When Ta2W5 [No. 166] is calculated with optB88-vdW, the average DOS within approximately ±0.2 eV of the Fermi level is 0.397 states/eV per atom.

We ran PET-OMAD-S (machine-learned potential) on chalcopyrite ZnSiAs2 and found that its lattice thermal conductivity at room temperature, averaged over x, y and z is 19.71 W/m-K, its 300 K lattice thermal conductivity (LTC) transverse to the c axis is 19.97 W/m-K, its lattice thermal conductivity κ_L along c at room temperature is 19.20 W/m-K and its average lattice thermal conductivity of the isotopically pure crystal at room temperature is 20.43 W/m-K. Experimentally, it has a thermal conductivity of 14 W/(m K) (298 K).

When Ca3BN3 [P4/mmm] is calculated with DFT-LDA (remark: doubtful: it includes the strain energy of another functional's geometry), the formation energy from the elements is -1.33 eV/atom.

We ran HISS on Ta4Pd [Fmmm] and found that its volume per atom is 17.4 Å^3/atom.

When AuCu [No. 141] is calculated with GGA-PBEsol, the lowest ω_opt(Γ) (< 0 if imaginary) is 104.2 cm^-1.

We ran r²SCAN on B2NP [P3m1] (+2% biaxial strain in the (10-10) plane) (remark: without LO-TO splitting) and found that its maximum zone-center phonon frequency (no LO-TO splitting) is 927 cm^-1.

When SrMoF6 [No. 148] is calculated with HSE (remark: without LO-TO splitting), the maximum zone-center phonon frequency (no LO-TO splitting) is 645 cm^-1.

When Hg3Zn5S5Se3 [No. 156] (+2.4% biaxial strain in the (0001) plane) is calculated with r²SCAN, the E(ε) − E(0) is 8.608 meV per atom and the average in-plane stress (tensile positive) is 2.430 GPa.

When Ruddlesden-Popper Ba2SnO4 [No. 139] (+1.5% uniaxial strain along [100]) is calculated with PET-MAD-S 1.6 (machine-learned potential), the E(ε) − E(0) is 1.826 meV per atom and the applied uniaxial stress (σ > 0 for tension) is 2.321 GPa.

When Ba3Cu2Cd2As4 [No. 164] is calculated with GGA-PBEsol (remark: without LO-TO splitting), the maximum zone-center phonon frequency (no LO-TO splitting) is 181 cm^-1.

When beta-AgAlO2 is calculated with GGA-PBEsol, the volume per atom is 12.6 Å^3/atom. In the lab, it shows a volume of 12.73 Å³/atom (diffraction).

When Mg2SnGeP4 [No. 82] is calculated with rMS-RPBEl, the hole conductivity effective mass (directional harmonic mean) is 0.338 m_e and the excess enthalpy over a mechanical mixture of I-42d MgGeP2 and I-42d MgSnP2 is 5.163 meV per atom.

We ran MACE-MPA-0 (machine-learned potential) on Pb2TiSnO6 [No. 99] and found that its volume per atom is 13.6 Å^3/atom.

When Ca2PdPt3 [No. 166] is calculated with TM, the calculated VBM–CBM gap is 0.00 eV.

When TiNbCN [No. 11] is calculated with GGA-PBEsol, the lowest ω_opt(Γ) (< 0 if imaginary) is 166.8 cm^-1, the EPC constant λ is 0.559 and the electron mean free path at room temperature is 5.346 nm.

When Sc6PtAl2 [No. 189] is calculated with GGA-PBEsol, the volume per atom is 20.9 Å^3/atom.

When Na2GeN2 [I4/mmm] (-0.75% biaxial strain in the (100) plane) is calculated with HSEsol, the calculated VBM–CBM gap is 1.41 eV.

When Zr3TiS8 [No. 166] is calculated with HSE (remark: doubtful: it includes the strain energy of another functional's geometry), the excess enthalpy over a mechanical mixture of Fd-3m TiS2 and Fd-3m ZrS2 is 10.05 meV per atom.

We ran GGA-PBEsol on TaRuCo [P63/mmc] (+1.5% uniaxial strain along [0001]) (remark: without LO-TO splitting) and found that its maximum zone-center phonon frequency (no LO-TO splitting) is 258 cm^-1.

When SrThF6 [No. 225] is calculated with optB86b-vdW, the calculated VBM–CBM gap is 6.65 eV.

When BeCd3Te4 [No. 121] is calculated with r²SCAN, the formation energy from the elements is -0.52 eV/atom.

We ran vdW-DF3-opt2 on CaHOF [No. 160] (+0.8% biaxial strain in the (0001) plane) and found that its lowest ω_opt(Γ) (< 0 if imaginary) is 232.7 cm^-1.

We ran GGA-PBEsol on Zn2GeO4 [No. 122] (at 9 GPa) and found that its total (electronic + ionic) dielectric constant is 12.2. Experiment gives Zn2GeO4 (R-3) at ambient pressure a static permittivity of 7.02 (polycrystal, infrared dispersion analysis).

We ran GGA-PBEsol on Li2HgSiSSe3 [No. 8] and found that its electron effective mass m* is 0.18 m_e.